Q: What does PET-MAD-S 1.6 (machine-learned potential) give for cubic gallium(III) arsenide (+2.4% biaxial strain in the (110) plane)?
A: The volume is 23.7 Å³ per atom.
In the lab, unstrained GaAs (F-43m) shows a volume of 22.59 Å³/atom (diffraction).

Task: estimate the GGA-PBE result for rock salt nickel(II) oxide (remark: not the ground state; doubtful).
Answer: volume 9.3 Å³ per atom
In experiments on it, the volume is 9.12 Å³/atom (diffraction).

Task: estimate the PET-OMat-S+D3(BJ) (machine-learned potential) result for GeHfO<sub>6</sub>Zn<sub>2</sub> (#146) (-0.8% biaxial strain in the (0001) plane).
Answer: volume 10.7 Å³ per atom

Task: estimate the PBE+U result for HfNi<sub>2</sub>O<sub>4</sub> (#4).
Answer: volume 11.8 Å³ per atom

Task: estimate the optB88-vdW result for orthorhombic SiS2 (Ibam).
Answer: volume 24.1 Å³ per atom
When it is measured, the volume is 24.96 Å³/atom (diffraction).

Task: estimate the MACE-MPA-0 (machine-learned potential) result for C<sub>7</sub>GeSi<sub>7</sub>Sn (#156).
Answer: volume 12.2 Å³ per atom

Task: estimate the DFT-LDA result for AlGaSb<sub>2</sub> (#160).
Answer: volume 28.1 Å³ per atom

Q: What does GGA-PBE give for CdPb<sub>2</sub>SeTe<sub>2</sub> (#156) (at 3 GPa)?
A: The volume is 29.8 Å³ per atom.